First-principles data

formula; symmetry; system; method; remark; calculated direct gap Eg,dir [eV]; experimental value
KLaTi2O6 (potassium lanthanum titanium oxide); Fm-3m; cell parameters taken from KLaHf2O6; DFT-PBE; -; 1.460; -
Y3Sc2InN6 (yttrium scandium indium nitride); P2/m; [100] axis strained uniaxially by +1.5%; HSEsol; -; 1.545; -
Ga2Te2ClI; -; two-dimensional crystal, under an in-plane biaxial strain of +0.75%; HSE03; -; 2.523; -
Pt3GeO4; Cm; -; revTPSS; -; 0.270; -
HfGeO4; I-4m2; -; DFT-PBE; -; 3.668; -
YInGa2O6 (yttrium indium gallium oxide); P-3m1; -; HSE06@PBE; -; 3.731; -
Ge4SSeTe2; Pm; biaxially strained by -0.5% in the (010) plane; DFT-HSE06; -; 0.494; -
Li2NbSbO6; R3; cell parameters taken from Li2NbBiO6; DFT-r2SCAN; -; 3.205; -
matlockite-type SrFBr; -; [110] axis strained uniaxially by -3%; DFT-PBE; -; 5.021; -
ScBN2; R3m; cell parameters taken from AlBN2; WC; -; 2.739; -
Na2TeO3; Pma2; [100] axis strained uniaxially by +1.5%; HSE06@PBE; -; 4.419; -
SnPtS4; -; sheet, +1% biaxial strain in its plane; HSE06@PBE; -; 2.550; -
GeSi3O8; P-4m2; -; PBE0@PBE; -; 7.535; -
zinc-blende ZnSe; F-43m; [110] axis strained uniaxially by +1.2%; DFT-PBEsol; -; 1.181; unstrained ZnSe (zincblende, F-43m): band gap 2.67 eV
Mg3GeO4; C2/m; -; r2SCAN+rVV10; -; 2.090; -
NaO (sodium oxide); Immm; biaxially strained by -2.4% in the (010) plane; HSE06@PBE; -; 4.051; -
BaTiO3; Pm-3m; on the lattice of BaPbO3; SCAN; -; 1.880; unstrained BaTiO3 (tetragonal, P4mm): smallest direct gap 3.13 eV (single crystal, 298 K, from k^2 extrapolation, optical absorption edge)
Mo2Se3Te; P-3m1; -; optB88-vdW; -; 0.595; Mo2Se3Te (alloy, P63/mmc): optical gap 1.42 eV (1 layer, photoluminescence peak)
Ge2SiN4; P21/m; biaxially strained by -2.4% in the (010) plane; DFT-r2SCAN; -; 3.568; -
Cs5Sr2As3 (cesium strontium arsenide); I4/mmm; biaxially strained by +1.5% in the (100) plane; WC; -; 0.274; -
defect chalcopyrite ZnGa2Se4; -; biaxially strained by -1% in the (001) plane; DFT-PBEsol; -; 1.437; unstrained ZnGa2Se4 (I-4): band gap 2.47 eV (powder, 295 K, diffuse reflectance)
SnCO4; R-3m; -; HSE06@PBE; -; 3.696; -
Cd4SSeTe2; Pm; biaxially strained by -2.4% in the (001) plane; DFT-PBEsol; doubtful: the gap is so narrow that the bands may be crossed or inverted; 0.027; -
Hf3ZrO8; I-42m; -1% uniaxial strain along [001]; PW91; -; 4.374; -
double perovskite Cs2CuBiCl6; Fm-3m; at 4 GPa; DFT-PBEsol; -; 1.984; -
Ga4TeSeS2; P3m1; -; DFT-HSE06; -; 1.267; -
Pb2InNbO6; Amm2; +2% biaxial strain in the (100) plane, other dimensions held; DFT (LDA); -; 2.546; -
defect chalcopyrite HgAl2Se4; -; biaxially strained by +1.5% in the (110) plane; DFT-PBEsol; -; 1.369; -
SrAl2ZrO6 (strontium aluminum zirconium oxide); R32; pressure: 8 GPa; HSE06@PBE; -; 5.612; -
TlCaBr3 (thallium calcium bromide); Pm-3m; -; DFT-r2SCAN; -; 4.159; -
4H-SiC; -; biaxially strained by -2.4% in the (0001) plane; DFT-PBE; -; 3.225; unstrained SiC (3C, F-43m): smallest direct gap 6.0 eV (298 K)
Pd3Nb2Se8 (palladium niobium selenide); Pbam; -; PBE+rVV10L; -; 0.655; -